Simulation summary

## SnSi3Te8 (C2)
HSE results
calculated min. direct gap: 1.808 eV

## C2 Co1 Li1 O6 (No. 148)
HSE results
calculated min. direct gap: 4.388 eV
arithmetic mean of the Voigt and Reuss shear moduli: 60.46 GPa
VRH-averaged elastic modulus E: 148.3 GPa
elastic constant C11: 285.9 GPa
elastic constant C12: 44.42 GPa
elastic constant C13: 26.20 GPa

## Au2 Ba1 P4 (No. 70), at 6 GPa
CAM-B3LYP results
calculated min. direct gap: 3.760 eV

## Tl3VO4 (Imm2)
rMGGAC results
calculated min. direct gap: 2.770 eV

## Ca2 Mo1 O8 Se1 (No. 82), +3.6% shear strain between [110] and [001]
GGA-PBEsol results
calculated min. direct gap: 3.800 eV

## S4 Sn1 Zr1 (No. 12), on the lattice of ZrTiS4
HSE06+D3(BJ) results
calculated min. direct gap: 1.692 eV

## Bi2 O1 S2 (No. 129)
DD-PBE0 results
calculated min. direct gap: 1.197 eV
experimental value: optical gap 0.99 eV (from a Tauc plot that assumes a direct transition, at an unstated temperature, by diffuse reflectance, on a powder)

## In2 S1 Se2 (No. 109), at 2 GPa
MN12-SX results
calculated min. direct gap: 2.028 eV
50th-percentile optical transition energy: 5.887 eV